## ordered Ga0.8Al0.2As0.2P0.4Sb0.4 (#8)
revPBE+D3(BJ) results
remark: doubtful: it includes the strain energy of another functional's geometry
enthalpy of formation: -0.20 eV/atom

## YN (P63/mmc)
r²SCAN results
length of lattice vector a: 4.019 Å
c-axis lattice parameter: 4.905 Å

## (110)-oriented VTa2C3 surface (#139), 6.5 Å thin film
PET-OMat-S (machine-learned potential) results
surface formation energy: 1.20 J/m^2

## wurtzite AlSb (#186)
GGA-PBEsol results
remark: doubtful
static dielectric constant ε0: 13.0
expt.: AlSb (F-43m): static permittivity 12.04

## Al2GaP3 (#44)
r²SCAN results
calculated minimum direct energy gap: 2.258 eV

## ordered HfSTe0.25Se0.75, two-dimensional crystal
PET-MAD-S 1.6 (machine-learned potential) results
highest zone-center phonon frequency of the computed cell: 299.2 cm^-1

## Zn2Th3La (#42), V_La^× center, 24-site supercell, all Δμ = 0 relative to the elemental phases
PET-OMat-S (machine-learned potential) results
defect formation enthalpy ΔHf: 2.16 eV

## ordered Hf0.2Ti0.8N (#166), O_N center (site 2 of 3), substituted fraction x = 1/20
r²SCAN results
substitutional energy: -1.61 eV

## fluorite-type NbH2, V_Nb^× center, 24-atom supercell
GGA-PBEsol results
DOS near EF (about ±0.4 eV): 0.393 states/eV per atom

## ordered Mg0.25Cd0.5Zn0.25Te0.25Se0.75 (#1)
MACE-MPA-0 (machine-learned potential) results
incompressibility: 42 GPa

## (001)-oriented rutile MoO2 surface (#136), 8.0 Å thin film
GGA-PBEsol results
DOS near EF (about ±0.2 eV): 0.552 states/eV per atom

## (11-20)-oriented Cu3AuOS surface (#160), 13.1 Å thin film
GGA-PBE results
CBM depth below vacuum: 4.17 eV

## (001)-oriented K2NiF4-type CrSr2O4 surface, 6.3 Å thin film
GGA-PBEsol results
⟨dNN⟩: 2.104 Å
distance between the top and bottom atomic planes of the slab: 3.901 Å
closest atom–atom distance: 1.876 Å

## VTaSnS6 (#149)
DFT-LDA results
DOS near EF (about ±0.2 eV): 0.485 states/eV per atom
spin polarisation of the electronic states near the Fermi level: 55.67 %
maximum site-projected spin moment: 0.881 Bohr magnetons

## (110)-oriented ordered PbTe0.25S0.25Se0.5 surface (#99), 12.3 Å thin film
GGA-PBE results
CBM depth below vacuum: 3.66 eV

## orthorhombic Bi2Se3 (Pnma), sheet, 2 layers
HSE06@PBE results
calculated VBM–CBM gap: 1.49 eV
expt.: Bi2Se3 (tetradymite-type layered, R-3m): optical gap 0.58 eV (few layers, film, 4 layers, optical absorption)

## MnCdCl4 (#12)
r²SCAN results
net spin moment: 0.83 μ_B/atom

## Pd5PtSi3 (#8), V_Pd^× center (site 3 of 3), 27-site supercell, all Δμ = 0 relative to the elemental phases
PET-OMAD-S (machine-learned potential) results
defect formation enthalpy ΔHf: 1.43 eV

## Zr5CN4 (#166), V_N^× center (site 2 of 2), 30-site supercell, all Δμ = 0 relative to the elemental phases
GGA-PBEsol results
defect formation enthalpy ΔHf: 3.42 eV

## (010)-oriented ZrP2 surface (#62), 5.3 Å thin film
r2SCAN+rVV10 results
remark: doubtful: it includes the strain energy of another functional's geometry
surface formation energy: 1.45 J/m^2

## ordered Mg0.25Cd0.5Zn0.25O (#160), V_Cd^× center (site 2 of 2), 32-atom supercell
GGA-PBEsol results
remark: doubtful: the moment doesn't fit the electron count, so bands are partly filled on this k-mesh
net spin magnetic moment per cell: 1.858 Bohr magnetons
maximum site-projected spin moment: 0.330 Bohr magnetons

## (100)-oriented In2CuPS2 surface (#119), 6.0 Å thin film
GGA-PBEsol results
⟨dNN⟩: 2.373 Å
distance between the top and bottom atomic planes of the slab: 4.623 Å
closest atom–atom distance: 2.225 Å

## Ga5As4Sb (Cm), (010) surface, 4.1 Å film
HSE06@PBE results
CBM depth below vacuum: 3.44 eV

## PtZrSe4 (#10), two-dimensional crystal, 3-layer
PBE+D3(BJ) results
remark: doubtful: the cells may differ in a second way, such as a distortion that only some of them made, so their differences needn't come from the stated change
⟨dNN⟩: 2.566 Å
thickness between the outermost atoms: 15.06 Å
average layer-to-layer distance: 5.833 Å